When tetragonal ordered Hf0.5Zr0.5Cu (P4mm) is calculated with GGA-PBEsol (remark: without LO-TO splitting), the ω_max(Γ) is 206 cm-1.
When CaZn3SeTe3 (R3m) is calculated with GGA-PBEsol (remark: without LO-TO splitting), the ω_max(Γ) is 231 cm-1.
We ran HSE06 on CaMg2H6 (P4/mmm) (on the lattice of SrMg2H6) (remark: without LO-TO splitting) and found that its ω_max(Γ) is 1586 cm-1.
We ran GGA-PBEsol on trigonal In4GaAlN6 (P3m1) (remark: without LO-TO splitting) and found that its ω_max(Γ) is 751 cm-1.
We ran PET-MAD-S 1.6 (machine-learned potential) on orthorhombic B5N3Sb2 (Imm2) (remark: without LO-TO splitting) and found that its ω_max(Γ) is 1138 cm-1.
We ran r2SCAN+D3(BJ) on rhombohedral Sb2Te3 (R-3m) (remark: without LO-TO splitting) and found that its ω_max(Γ) is 174 cm-1. When it is measured, the highest zone-centre phonon is 165 cm⁻¹ (rhombohedral, Raman spectroscopy).
When triclinic VNIF3 (P-1) is calculated with rVV10 (remark: without LO-TO splitting), the ω_max(Γ) is 1037 cm-1.
When cubic NiCuGaAl (F-43m) is calculated with GAM (remark: without LO-TO splitting), the ω_max(Γ) is 303 cm-1.
We ran GGA-PBEsol on tetragonal CaIrAl3 (I4mm) (remark: without LO-TO splitting) and found that its ω_max(Γ) is 360 cm-1.
When orthorhombic Pd6In3Tl2Ga (Cmmm) is calculated with GGA-PBEsol (remark: without LO-TO splitting), the ω_max(Γ) is 197 cm-1.
We ran GGA-PBEsol on monoclinic La2AgF8 (C2/m) (remark: without LO-TO splitting) and found that its ω_max(Γ) is 442 cm-1.
We ran PET-MAD-S 1.6 (machine-learned potential) on tetragonal W2Mo2Si7Ge (I4mm) (under 3 GPa pressure) (remark: without LO-TO splitting) and found that its ω_max(Γ) is 439 cm-1.
We ran GGA-PBEsol on cubic Cs2SrCdCl6 (Fm-3m) (+0.8% (110) biaxial strain) (remark: without LO-TO splitting) and found that its ω_max(Γ) is 279 cm-1.
When Ti2InC (P63/mmc) (-1.5% uniaxial strain along [0001]) is calculated with r²SCAN (remark: without LO-TO splitting), the ω_max(Γ) is 633 cm-1.
We ran PET-OMat-S (machine-learned potential) on MAX-phase V2GeC (remark: without LO-TO splitting) and found that its ω_max(Γ) is 650 cm-1.
We ran HISS on tetragonal MoRh2Zn (P4/mmm) (remark: without LO-TO splitting) and found that its ω_max(Γ) is 257 cm-1.
We ran GGA-PBEsol on FrRbTiCl6 (F-43m) (on the lattice of FrCsTiCl6) (remark: without LO-TO splitting) and found that its ω_max(Γ) is 325 cm-1.
When cubic OsGa (Pm-3m) (in the FeGa lattice) is calculated with HSE06 (remark: without LO-TO splitting), the ω_max(Γ) is 203 cm-1.
We ran PET-OMAD-S (machine-learned potential) on delafossite silver aluminate (R-3m) (remark: without LO-TO splitting) and found that its ω_max(Γ) is 683 cm-1. As measured, it has a highest zone-centre phonon of 711 cm⁻¹ (3-layer polytype, powder, Raman).
We ran HISS on SrMgCu2Zn2 (P-3m1) (on the lattice of SrMgAu2Zn2) (remark: without LO-TO splitting) and found that its ω_max(Γ) is 218 cm-1.
When orthorhombic In2Ga2AsSb3 (Pmm2) (+2% (100) biaxial strain) is calculated with SevenNet-0 (machine-learned potential) (remark: without LO-TO splitting), the ω_max(Γ) is 195 cm-1.
When orthorhombic MgRhCuZn (Pmmm) is calculated with MACE-MPA-0 (machine-learned potential) (remark: without LO-TO splitting), the ω_max(Γ) is 290 cm-1.
When B11 TiCu (-1.2% (100) biaxial strain) is calculated with r²SCAN (remark: without LO-TO splitting), the ω_max(Γ) is 318 cm-1.
We ran HSE06 on Ag2CdGeS2Te2 (Fmm2) (remark: without LO-TO splitting) and found that its ω_max(Γ) is 337 cm-1.